Calculated properties

| compound | space group | case | experiment | theory | result |
|---|---|---|---|---|---|
| gallium aluminum nitride (GaAl$_{2}$N$_{3}$) | I$\bar{4}$m2 | -3% [001] uniaxial strain | GaAl2N3 (alloy, P63mc): band gap = 4.87 eV (film, optical transmittance and reflectance) | HSE06 | calculated smallest valence-to-conduction band gap at the same k-point 4.651 eV |
| lithium barium zirconium sulfide (Li$_{2}$Ba$_{2}$ZrS$_{5}$) | C2/m | (001) in-plane biaxial strain of +0.5% | - | GW (G0W0@r2SCAN) | calculated smallest valence-to-conduction band gap at the same k-point 2.656 eV |
| Cr$_{3}$MnGa$_{2}$ intermetallic | P4mm | - | - | vdW-DF2 | heat of formation 0.1 eV per atom |
| Y2ZnIn | P4/mmm | +1.2% uniaxial strain along [001] | - | MS0 | calculated band gap E$_{g}$ 0.0 eV |